Simulation summary

According to r²SCAN, the (010) face of rammelsbergite (nickel diarsenide) (14.4 Å thick layer) (remark: doubtful: it includes the strain energy of another functional's geometry) has a surface energy γ of 1.06 J m-2.
According to r²SCAN, delafossite copper aluminum oxide (space group R-3m) has a calculated largest eigenvalue gap in the neighborhood of the Fermi level of 2.254 eV and a calculated energy gap between occupied and unoccupied states of 2.254 eV.
At the optB88-vdW level, gallium oxide (Ga2O3) (space group R-3) shows a calculated bandgap energy of 2.79 eV. Experiment gives Ga2O3 (β, monoclinic) a band gap of 4.8 eV (approximate).
According to LDA, germanium (Ge) has a Poisson's ratio (Hill) of 0.221, an aggregate compressional wave velocity V_P of 5.077 km s⁻¹, a S-wave velocity of the polycrystalline material of 3.037 km s⁻¹ and a θ_D from elastic constants of 355.3 K. Experiment gives Ge (Fd-3m) a Poisson's ratio of 0.278 (cubic), a longitudinal speed of sound of 5400 m/s (low frequency), a transverse speed of sound of 3.26 km/s and a Debye temperature of 374 K (pure).
According to GGA-PBEsol, ordered Ta0.5Nb0.5C (space group P-6m2) has a DOS near E_F (about ±0.2 eV) of 0.426 states/eV per atom and an average electron speed at the Fermi level of 6.317 10⁵ m/s.
At the rSCAN level, InGaNAs (space group Pmm2) shows a DOS near E_F (about ±0.4 eV) of 0.234 states/eV per atom.
At the GGA-PBEsol level, the (001) face of ZnBi (space group Pbca) (4.1 Å thick layer) shows an electron affinity of 3.48 eV.
According to WC, a (001) film of AuCu5 (about 13 Å thick ({111} on the underlying cubic axes)) has a DOS near E_F (about ±0.2 eV) of 0.308 states/eV per atom.
At the optB88-vdW level, FeNiS4 (space group P2/m) shows a DOS near E_F (about ±0.2 eV) of 0.556 states/eV per atom.
At the GLLB-SC level, the (10-10) surface of wurtzite ZnTe (space group P63mc) (3.7 Å film) shows a calculated bandgap energy of 3.59 eV. Measurements on ZnTe (P63mc) find a band gap of 2.3 eV (nanostructure, micro-photoluminescence of single nanowires at room temperature).
According to GGA-PBE, the (110) face of PtPdNi2 (space group Pmmm) (8.7 Å thick layer) has a work function φ of 5.16 eV.
At the GGA-PBEsol level, the (11-20) face of MgHgZnTe3 (space group P3m1) (4.5 Å thick layer) shows a mean nearest-neighbour (NN) spacing of 2.652 Å, a slab thickness d between the centres of the outermost atoms of 2.943 Å and a shortest interatomic distance of 2.563 Å.
According to GGA-PBEsol, Zn substituting for In (ZnIn) in GaInO3 (space group R32) (1 out of 8) has a calculated largest eigenvalue gap in the neighborhood of the Fermi level of 1.606 eV and a calculated energy gap between occupied and unoccupied states of 0.000 eV. As measured, undoped GaInO3 (β-Ga2O3 type, C2/m) has a band gap of 3.3 eV (approximate).
At the LDA level, Nb2W2Mo (space group C2/m) shows a DOS near E_F (about ±0.2 eV) of 0.507 states/eV per atom.
At the r²SCAN level, Sr2HfSiO6 (space group Fm-3m) shows a calculated smallest direct gap of 4.914 eV.
According to BKS (force field), the (100) surface of stishovite (SiO2) (space group P42/mnm) (6.3 Å film) has a surface energy γ of 3.02 J m-2. As measured, SiO2 (amorphous) has a mean surface energy of 0.27 J/m² (surface enthalpy).
According to r²SCANh, a sheet of W2Mo3S3Se7 (space group Cm) (1 layer) (remark: doubtful) has an E_vac − E_VBM of 5.92 eV.
At the SCAN level, the (11-20) face of ordered Ga0.75Al0.25P0.75As0.25 (space group R3m) (3.9 Å thick layer) shows an electron affinity of 3.74 eV.
At the GGA-PBE level, the (001) face of fcc zinc (9.6 Å thick layer) (remark: doubtful: it includes the strain energy of another functional's geometry) shows a surface energy γ of 0.78 J m-2. Experiment gives Zn (P63/mmc) a mean surface energy of 0.83 J/m² (at melting point).
At the GGA-PBEsol level, scandium tantalate (ScTaO4) (space group I-4m2) shows a lowest q = 0 optical phonon frequency ν_opt (minus sign if imaginary) of 108.9 cm^-1, an orientationally averaged electronic relative permittivity ε_r,∞ of 4.803, a zero-frequency electronic refractive index (directional average) of 2.192 and a birefringence (n_e − n_o) of -0.086.
At the revPBE level, zinc blende Si0.5Ge0.5 (space group F-43m) shows a calculated bandgap energy of 0.63 eV. In the lab, Si0.5Ge0.5 (alloy, amorphous) shows an optical gap of 1.43 eV (film, hydrogenated a-Si,Ge:H, about 50 at.% Ge, magnetron sputtered, Tauc plot).
According to GGA-PBEsol, Al3GaPN3 (space group P63mc) has a reciprocal of the direction-averaged inverse hole effective mass of 0.552 m_0.
At the LAK level, the (100) face of tetragonal germanium dioxide (9.0 Å thick layer) (remark: doubtful: it includes the strain energy of another functional's geometry) shows a surface energy γ of 1.24 J m-2.
At the LDA level, the (110) face of α-tin (H-terminated 7.1 Å slab) shows an E_vac − E_VBM of 4.75 eV.
According to PBE+D3(BJ), TiMoSe4 (space group P-6m2) has a unit-cell edge length a of 3.356 Å, a lattice parameter c of 12.49 Å, a mass density of 6.268 g/cc, a mean nearest-neighbour (NN) spacing of 2.540 Å and a mean Mo–neighbor distance (6 nearest neighbors) of 2.542 Å.
According to GGA-PBE, B substituting for N (BN) (next to 3 Mo and 3 W) in TaWMo2N4 (space group P3m1) (B doping level: 6.25%) has a DOS near E_F (about ±0.4 eV) of 0.332 states/eV per atom.
According to PBE+D3(BJ), a free-standing 2D crystal of ordered W0.5Mo0.5S2 (space group C2/m) (2-layer-thick film) has a mean nearest-neighbour (NN) spacing of 2.404 Å, a vertical distance between the top and bottom atoms of 9.219 Å and an average layer-to-layer distance of 6.075 Å.
According to HSE06@PBE, a free-standing 2D crystal of AgInI4 (space group P2/m) (1 ML) has an E_vac − E_VBM of 6.29 eV.
According to PBEsol+D3, a neutral vacant P site (VP) (site 1 of 4) in ordered AlP0.8As0.2 (space group R3m) (30-atom simulation cell) (remark: doubtful) has a net magnetic moment of the simulation cell (spin only) of 0.333 Bohr magnetons and a maximum atom-resolved spin moment of 0.027 Bohr magnetons.
At the PBE+D3(BJ) level, the (110) face of cubic zinc sulfide (7.6 Å thick layer) (remark: doubtful: it includes the strain energy of another functional's geometry) shows a surface energy γ of 0.79 J m-2.
At the LDA level, the (10-10) surface of CaNi2Si (space group P63/mmc) (3.4 Å film) (remark: doubtful: it includes the strain energy of another functional's geometry) shows a surface energy γ of 1.99 J m-2.
According to r²SCAN, the (11-20) surface of wurtzite CdS (space group P63mc) (4.1 Å film) has a surface energy γ of 0.38 J m-2.